alpha-quartz silica [P3_221], under 16 GPa pressure; DFT-PBEsol; lattice constant a: 4.463 Å; lattice constant c: 5.160 Å; density: 3.363 g/cm³; mean distance to the nearest neighbour: 1.601 Å; shortest distance from Si to its first shell of neighbours: 1.601 Å; longest distance from Si to its first shell of neighbours: 1.614 Å [lab value: SiO2 (P3221) at ambient pressure: a = 4.914, c = 5.405 Å (298 K, X-ray diffraction); SiO2 (β-quartz (low-temperature form, trigonal), P3121) at ambient pressure: density = 2.65 g/cm³ (293 K)]
Hf3TaNb2C6 [P-3m1], +2.4% biaxial strain in the (11-20) plane; DFT-PBE; volume: 12.3 Å³ per atom
hexagonal NbVN2 [P-6], +3% biaxial strain parallel to (0001); DFT-PBEsol; strain normal to the (0001) plane: -0.897 %
hexagonal HfMo2N3 [P6_3/mmc]; DFT-PBEsol; density of states within about 0.4 eV of the Fermi level: 0.331 states/eV per atom
orthorhombic Sr2HfTiO6 [Pmm2], shear strain of +2.4% between the [001] and [010] directions; DFT-PBEsol; energy relative to the unstrained cell: 1.833 meV/atom; shear stress: 1.905 GPa
rhombohedral As2FeAlSe6 [R3m]; hybrid DFT (HSE06); net magnetic moment: 0.32 μB per atom
Ga4TeSe3 [P3m1]; PET-OMat-S+D3(BJ) (machine-learned potential); volume: 25.8 Å³ per atom
orthorhombic Hf2ZrNbO8 [Pmm2], +2% biaxial strain parallel to (001); PET-OMat-S (machine-learned potential); volume: 11.6 Å³ per atom
MoSSe, two-dimensional structure; DFT (LDA); electron affinity: 3.90 eV
monoclinic WMoS4 [Pm]; rev-vdW-DF2; volume: 18.1 Å³ per atom
monoclinic SnGe3Si2N8 [Pm], -1.5% uniaxial deformation along [100]; DFT-PBE; volume: 12.5 Å³ per atom
Na3BN2 [P21/c], +1.6% biaxial strain in the (100) plane, other dimensions held; DFT-PBEsol; theoretical smallest direct gap: 1.720 eV